formula, symmetry, case, functional, volume [Å³ per atom], experiment
Ti4Pd20AgAu11In4, "P4/mmm, tetragonal", -, r2SCAN meta-GGA, 16.1, -
SrSmTl2, "P4/mmm, tetragonal", -, BEEF-vdW, 32.1, -
NiHf(BO3)2, "P2/c, monoclinic", -, r2SCAN+U, 9.7, -
Ni2Pt, "Cmcm, orthorhombic", -, r2SCAN meta-GGA, 12.3, -
Zr4Fe6AlSi, "P-3m1, trigonal", -, r2SCAN meta-GGA, 14.9, -
SrCuMgGaSe4, "I-4, tetragonal", -, r2SCAN meta-GGA, 24.3, -
Co2Ni8OsPt9, I4/m, -, r2SCAN meta-GGA, 13.1, -
CuBe4Te3SeI, "P1, triclinic", -, HSE06 hybrid DFT, 22.2, -
Pm2Zr2O7, Ama2, -, r2SCAN meta-GGA, 13.6, -
Ir2GeSb, "P21/m, monoclinic", -, r2SCAN meta-GGA, 17.3, -
Ta2ReAu2, I4/mmm, -, vdW-DF-cx, 16.6, -
Mg6Zr21C26, Fm-3m, -, r2SCAN meta-GGA, 13.2, -
ScTiAl4, "F-43m, cubic", -, r2SCAN meta-GGA, 17.0, -
Cs20Li2Ag8BiTa9Te40, "F222, orthorhombic", -, r2SCAN+rVV10, 40.3, -
Cs6K6Ge8Ta6Si4O45, "P3, trigonal", -, r2SCAN meta-GGA, 15.9, -
LaNi2Sb2, P4/nmm, -, r2SCAN meta-GGA, 20.2, -
Ga8C3N4, "R-3m, rhombohedral", -, r2SCAN meta-GGA, 11.9, -
Hg10CdRuSe4S8, "P1, triclinic", without spin polarization, r2SCAN+rVV10, 25.9, -
WMo2Te6, "Cm, monoclinic", -, r2SCAN+rVV10, 25.9, -
Li2BeGeTe4, "I-4, tetragonal", -, r2SCAN+rVV10, 27.6, -
CaIn2Se4, "Fddd, orthorhombic", -, HSE06+D3, 26.3, -
ZrPt5Al, "C2/m, monoclinic", -, r2SCAN meta-GGA, 15.7, -
Ti9Cd2Tl2Al2C5, R3m, -, r2SCAN meta-GGA, 14.9, -
Al7Ta16NbO48, "Cm, monoclinic", -, r2SCAN meta-GGA, 10.8, -
FeNi2, "P-3m1, trigonal", -, r2SCAN meta-GGA, 10.9, -
Ba16OTe15, Im-3m, -, r2SCAN+rVV10, 41.8, -
Ca16LaCu31O64, "P-1, triclinic", -, r2SCAN+U, 11.1, -
PdTe2, P-3m1, -, r2SCAN meta-GGA, 25.1, "volume 23.90 Å³/atom (113 K, diffraction)"
La3GeN, "Pm-3m, cubic", -, r2SCAN meta-GGA, 25.4, -
Zr2CSb2, "P-3m1, trigonal", -, r2SCAN meta-GGA, 22.1, -
Zr2Al3Pb2C3, P63/mmc, no spin, r2SCAN+rVV10, 15.9, -
hexagonal Sc3In, P63/mmc, -, r2SCAN meta-GGA, 23.1, volume 23.13 Å³/atom (diffraction)